DFT-HSE06 gives Al₆IrRuTi (space group P4mm) (remark: doubtful: it includes the strain energy of another functional's geometry) an E_f of -0.54 eV/atom.

MACE-MPA-0 (machine-learned potential) gives AlLaLi₂O₄ (space group I-42m) an elastic tensor component C44 of 52.51 GPa, a ν_VRH of 0.302, a longitudinal wave velocity of the polycrystalline aggregate of 6.411 km/s, a S-wave velocity of the polycrystalline material of 3.415 km/s and a Debye temperature from elastic wave velocities of 502.4 K.

DFT-r2SCAN predicts that Mo₂PtW (space group P4₂/mmc) (on the lattice of TiMo2Pt) has an average nearest-neighbor distance of 2.568 angstrom and a mean bond length between the W site and its 14 nearest neighbours of 2.901 angstrom.

DFT-HSE06 predicts that KPZn (space group P6₃/mmc) has a computed direct band gap of 1.617 eV.

DFT-PBEsol gives CdO₄Sc₂ (space group P-42m) (on the lattice of CdGa2O4) (remark: doubtful: two programs disagree under PBEsol) a lowest ω_opt(Γ) (< 0 if imaginary) of 17.23 cm-1.

optB86b-vdW gives 3R-AgInO₂ (+1.2% uniaxial strain along [1-100]) a volume per atom of 15.0 Å3/atom. When unstrained AgInO2 (R-3m) is measured, the volume is 14.63 Å³/atom (diffraction).

DFT-PBEsol predicts that CNbTi (space group R3m) has a bulk modulus K of 184 GPa.

DFT-HSE06 gives CoGeIrMn (space group F-43m) (at 6 GPa) a computed energy band gap of 0.00 eV.

DFT-PBEsol gives Cl₄Cs₂Yb (space group I4/mmm) (+0.75% biaxial strain in the (001) plane) a strain energy of 0.508 meV/atom and a mean in-plane stress σ∥ (positive = tensile) of 0.388 GPa.

DFT-PBEsol gives Cd₅S₄Se₂Zn (space group Pmm2) an E_f of -0.63 eV/atom.

r2SCAN+rVV10 predicts that Al₃AsSb₂ (space group I-4m2) (+3% uniaxial strain along [001]) has a volume per atom of 27.3 Å3/atom.

DFT-PBEsol gives IrNaSe₂ (space group R-3m) an elastic tensor component C13 of 36.57 GPa, an elastic tensor component C33 of 58.17 GPa, an elastic tensor component C44 of 21.08 GPa, a ν_VRH of 0.287, a longitudinal wave velocity of the polycrystalline aggregate of 3.613 km/s and a S-wave velocity of the polycrystalline material of 1.974 km/s.